{"formula": "NaHf₂Cl₆", "sg": "P3̄1m", "xc": "SevenNet-0 (machine-learned potential)", "volume [Å³ per atom]": 24.6}
{"formula": "CoAg4Cu3", "sg": "P3m1", "xc": "PET-OMat-S (machine-learned potential)", "volume [Å³ per atom]": 14.9}
{"formula": "ScSb₃Se₄TeS", "sg": "Pm", "case": "4.5 GPa", "xc": "MACE-MPA-0+D3(BJ) (machine-learned potential)", "volume [Å³ per atom]": 23.9}
{"formula": "Ti₂Pd₂GaSb", "sg": "Pmm2", "xc": "DFT-PBEsol", "remark": "doubtful: it relaxed to a cell whose proportions differ from the given one's by over 8%", "volume [Å³ per atom]": 18.2}
{"formula": "Ca2In", "sg": "Cmcm", "xc": "DFT (LDA)", "remark": "doubtful: the cell's symmetry or starting geometry may have kept it from a lower structure", "volume [Å³ per atom]": 30.2, "observed": "Ca2In (Pnma): volume = 32.53 Å³/atom (diffraction)"}
{"formula": "LiNbTe₂", "sg": "P6₃/mmc", "xc": "PET-MAD-S 1.6 (machine-learned potential)", "volume [Å³ per atom]": 22.9}
{"formula": "Fe4InGaN2", "sg": "P-6m2", "xc": "MACE-MPA-0 (machine-learned potential)", "volume [Å³ per atom]": 11.3}
{"formula": "Zr₂Si (dizirconium silicide)", "sg": "Pnma", "case": "(001) plane strained biaxially by +1.2%", "xc": "DFT-PBEsol", "volume [Å³ per atom]": 19.4, "observed": "unstrained Zr2Si (I4/mcm): volume = 19.29 Å³/atom (diffraction)"}
{"formula": "WAu₅", "sg": "P6̄2m", "case": "(0001) plane strained biaxially by +2.4%", "xc": "vdW-DF", "volume [Å³ per atom]": 19.1}
{"formula": "La₃In₄Ge₂", "sg": "C2/m", "xc": "DFT (r2SCAN)", "volume [Å³ per atom]": 27.9}
{"formula": "HgPb₃Se₂Te₂", "sg": "Cmmm", "xc": "DFT (r2SCAN)", "volume [Å³ per atom]": 30.9}
{"formula": "InGaB2As4", "sg": "P1", "xc": "MACE-MPA-0 (machine-learned potential)", "volume [Å³ per atom]": 19.8}
{"formula": "Ni₃In₄Sn", "sg": "P4mm", "case": "uniaxially strained by +1.5% along [110]", "xc": "DFT (r2SCAN)", "volume [Å³ per atom]": 18.2}
{"formula": "Fe₂PdPt₆", "sg": "C2/m", "xc": "DFT (r2SCAN)", "volume [Å³ per atom]": 14.7}
{"formula": "AgAuNiBi", "sg": "P3m1", "xc": "rev-vdW-DF2", "volume [Å³ per atom]": 19.4}
{"formula": "ZrPd8", "sg": "I4/mmm", "xc": "DFT-PBEsol", "volume [Å³ per atom]": 15.0}
{"formula": "RaAs₂O₆", "sg": "P3̄1m", "xc": "MS-PBEl", "volume [Å³ per atom]": 14.5}
{"formula": "VMoP₂", "sg": "P3̄m1", "xc": "DFT-PBEsol", "volume [Å³ per atom]": 13.5}
{"formula": "CTe2", "sg": "Pbcn", "xc": "rVV10", "volume [Å³ per atom]": 33.7}
{"formula": "ordered Hf₀.₂₅Ti₀.₇₅O₂", "sg": "P2", "xc": "DFT-PBEsol", "volume [Å³ per atom]": 10.6}
{"formula": "Pd₃Ag₂Cu₂", "sg": "C2/m", "xc": "hybrid DFT (HSE06)", "volume [Å³ per atom]": 14.9}
{"formula": "Cu₂ZnGeS₄ (CZGS)", "sg": "Ama2", "case": "(100) plane strained biaxially by -0.75%", "xc": "PET-OMat-S (machine-learned potential)", "volume [Å³ per atom]": 19.3}
{"formula": "CaCu3O4", "sg": "Cmmm", "case": "-1.5% uniaxial strain along [010]", "xc": "MACE-MPA-0 (machine-learned potential)", "volume [Å³ per atom]": 12.2}
{"formula": "Ba₂SnO₂S₂", "sg": "P2₁/m", "xc": "MACE-MPA-0 (machine-learned potential)", "volume [Å³ per atom]": 24.6}
{"formula": "SrCuZnAs₂", "sg": "C2", "xc": "PET-OMAD-S (machine-learned potential)", "volume [Å³ per atom]": 19.8}
{"formula": "Pd6Se", "sg": "R-3m", "case": "-1% uniaxial strain along [1-100]", "xc": "PET-OMat-S (machine-learned potential)", "volume [Å³ per atom]": 15.6}
{"formula": "CoGe₂ (cobalt digermanide)", "sg": "P4₂/mnm", "case": "(001) plane strained biaxially by +3%", "xc": "hybrid DFT (HSE06)", "volume [Å³ per atom]": 16.7}
{"formula": "BaPbTi₂O₆", "sg": "Amm2", "xc": "DFT-PBEsol", "volume [Å³ per atom]": 12.5}
{"formula": "MgPd5Sn", "sg": "P4/mmm", "xc": "DFT-PBEsol", "volume [Å³ per atom]": 16.6}
{"formula": "LaYCu₂Ni₂", "sg": "P3̄m1", "xc": "DFT-PBEsol", "volume [Å³ per atom]": 18.1}
{"formula": "CH₆N₄O₄", "sg": "P2₁/c", "case": "6 GPa", "xc": "r2SCAN+D4", "volume [Å³ per atom]": 7.3, "observed": "CH6N4O4 (P21/c) at ambient pressure: volume = 9.09 Å³/atom (296 K, diffraction)"}
{"formula": "Sc₆AlGaO", "sg": "P4/nmm", "xc": "DFT (r2SCAN)", "volume [Å³ per atom]": 18.8}